DFT results

orthorhombic Zr$_{2}$InAl (Cmmm, orthorhombic) by MS-PBEl -> volume 20.7 Å³/atom
ZnCdHg3STe4 (Cm) by Stillinger-Weber (force field) -> volume 30.7 Å³/atom
PbHg4Se5 (Imm2) by DFT-PBEsol -> volume 30.6 Å³/atom
orthorhombic Nb$_{2}$Pd$_{3}$ (Immm, orthorhombic), [010] axis strained uniaxially by +3% by r2SCAN+SOC -> volume 16.0 Å³/atom
triclinic AuO$_{2}$F$_{6}$ (P$\bar{1}$, triclinic), pressurized to 2 GPa by rVV10 -> volume 12.3 Å³/atom; vs expt.: AuO2F6 (P-1) at ambient pressure: volume = 13.06 Å³/atom (diffraction)
cubic Si$_{3}$P$_{4}$ (Fd$\bar{3}$m, cubic) by WC -> volume 17.2 Å³/atom
monoclinic PtCoCuAl$_{2}$ (Cm, monoclinic) by PET-OMat-S (machine-learned potential) -> volume 14.6 Å³/atom
ZrAu (P4/nmm) by TM -> volume 19.5 Å³/atom